DFT results

tetragonal GaHgS2 [#140] / HSE06 / formation energy from the elements -0.43 eV/atom
PtS [P42/mmc] / GGA-PBEsol / average volume per atom 18.3 Å3/atom [lab value: volume = 18.36 Å³/atom (diffraction)]
trigonal AgYTe2 [#156] / GGA-PBEsol / volumetric mass density 6.181 g/cm³ / average nearest-neighbor distance 2.809 Å / cell length a 4.437 Å / lattice constant c 7.122 Å / avg. 1NN shell distance (Te site) 2.942 Å [lab value: density = 6.6 g/cm³ (trigonal, CuScS2 type, X-ray), a = 4.323, c = 7.03 Å (trigonal, CuScS2 type)]
tetragonal MgAs2 [#98], at 3 GPa / HSE06 / calculated minimum direct energy gap 1.562 eV
tetragonal Ru2NiPt [#123] / WC / average DOS within approximately ±0.4 eV of the Fermi level 1.537 states/eV per atom
cubic VCsP2 [#227] / PBEsol+DMFT / maximum PM-phase persistent d-shell moment 0.218 μ_B / largest instantaneous d-shell magnetic moment 1.822 μ_B / quasiparticle mass enhancement factor m*/m_b 1.231
tetragonal Cu2STe [#115], +0.8% biaxial strain in the (100) plane / MACE-MPA-0 (machine-learned potential) / energy relative to the unstrained structure 0.572 meV atom⁻¹ / average in-plane normal stress (+ tensile, − compressive) 0.523 GPa
tetragonal Al2CuPSe2 [#119] / HSE06 / formation energy from the elements -0.78 eV/atom